First-principles data

Crystal, Space group, Case, Theory, Result, experiment
KAgZn3S3O, Cm, -, SevenNet-0 (machine-learned potential), frequency of the highest optical mode at Γ in the computed cell 461.4 cm-1, -
Au1 Ba2, No. 166, -, DFT (r2SCAN), crystal density 5.187 g/cc; average nearest-neighbour interatomic distance 3.272 Å; lattice constant a 4.771 Å; unit-cell parameter c 22.97 Å; average distance from the Au site to its 6 nearest neighbors 3.272 Å, -
Al2 Ga1 N4 Sc1, No. 156, at 6 GPa, Hartree-Fock, calculated energy gap 11.36 eV, -
H4 Li2 Mg1, No. 139, -, DFT-PBEsol, calculated minimum direct energy gap 3.885 eV, -
K2 Li2 S1 Se1, No. 99, -, DFT-PBEsol, static dielectric constant 8.4, -
Cd1 Fe2 P1 Si1, No. 107, -, HISS, calculated energy gap 0.00 eV, -
Ge1 Mo1 N4 Na2, No. 82, -, BLYP, electron effective mass 0.69 m_0, -
half-Heusler TaIrGe, -, -, evGW0@r²SCAN, calculated energy gap 1.31 eV, "band gap = 1.64 eV (cubic half-Heusler (LiAlSi-type), ceramic, 300 K, UV-vis diffuse reflectance)"
Br3 Cs2 F1 H2, No. 42, -, rSCAN, calculated minimum direct energy gap 4.651 eV, -
ordered Ba2.5Ca1.5Cd, No. 1, -, DFT-PBEsol, "speed of sound (longitudinal, polycrystalline) 2.512 km s⁻¹; vt (polycrystal) 1.430 km s⁻¹; Debye temperature (elastic) 135.0 K", -
Hf3Sn, Pm-3m, -, N12, mean atomic volume 21.0 Å3/atom, -
Cu2Sb-type MnAlGe, P4/nmm, at 5 GPa, r²SCAN+rVV10, net spin moment 0.76 μ_B/atom, "MnAlGe (Cu2Sb type, P4/nmm) at ambient pressure: saturation moment per atom = 0.567 μB (spontaneous moment)"